Computed values

Within r2SCAN+rVV10, rhombohedral CsPb2BiSe2S2 (R-3m) is found to have a bulk modulus B0 of 43 GPa.

Within GW (G0W0@r2SCAN), tetragonal yttrium tantalate (YTaO4) (I4_1/amd) is found to have a theoretical E_gap of 6.7 eV. Experimentally, YTaO4 (P2/c) has an optical gap of 5.1 eV (at an unstated temperature, from absorption and luminescence, on a powder).

KPb6TcS24 (Pm) was studied in r2SCAN+rVV10, where its density equals 4.40 g/cm^3, its formation energy ΔEcp relative to the most competing phases equals 168 meV atom⁻¹ and its E_coh equals 3.34 eV atom⁻¹.

Within r²SCAN, rhombohedral Ag4MgAl3O8 (R-3m) (remark: the magnetic order is undecided) is found to have a largest atom-resolved magnetic moment of 0.12 μ_B, a saturation magnetic polarisation Js of 0.06 T, a magnitude of the spin polarisation P at the Fermi energy of 22 % and an energy of the lowest non-ferromagnetic order relative to the ferromagnetic state of 1 meV per magnetic atom.

Ir2Zn11 (I-43m) was studied in revTPSS, where its net spin moment equals 0.0 Bohr magnetons per atom.

Ca17AuMo5ReO36 (P1) was studied in r²SCAN, where its density equals 4.21 g/cm^3, its formation energy ΔEcp relative to the most competing phases equals 35 meV atom⁻¹ and its E_coh equals 5.73 eV atom⁻¹.

Within r²SCAN, TlSc3Zr2N4 (P63/mmc) is found to have a net spin moment of 0.0 Bohr magnetons per atom.

Within r2SCAN+U, the neutral point defect V(O) in cubic LiBa2OsO6 (Fm-3m) is found to have a vacancy-induced change in total magnetic moment of 2 μ_B.

The (114) surface of Ti2CuAuSi2 (Immm) was studied in r²SCAN, where its γ_surf equals 1.7 J/m^2.

Within HSE, monoclinic CuGa2O2(AsO4) (C2/c) is found to have a theoretical E_gap of 2.6 eV.

tetragonal NbZnAlGe(101) (I-4m2) was studied in GGA-PBEsol, where its γ_surf equals 1.6 J/m^2.

Within HSE, monoclinic Rb2Hf2O5 (C2/m) is found to have a theoretical direct gap Eg^dir of 5.14 eV and a bandgap calculated with spin–orbit coupling (SOC) of 5.13 eV.

Within r2SCAN+rVV10, monoclinic Ba2Sr2ZrW3O6N6 (C2) is found to have a G-modulus of 94 GPa and a modulus of elasticity of 238 GPa.

monoclinic RbSc13Ti6S32 (P2/m) was studied in r2SCAN+rVV10, where its V/N equals 22 Å3/atom.

monoclinic Bi(SO3)F (P2_1/m) was studied in r2SCAN+rVV10, where its density equals 5.21 g/cm^3, its formation energy ΔEcp relative to the most competing phases equals 125 meV atom⁻¹ and its E_coh equals 4.09 eV atom⁻¹.

The (11-20) surface of rhombohedral manganese gallate (MnGa2O4) (R-3) was studied in the study of adsorption in HSE06 (starting from r2SCAN's structures), where its energy of adsorption of CO from the Heyd–Scuseria–Ernzerhof (HSE06) functional equals -0.22 eV.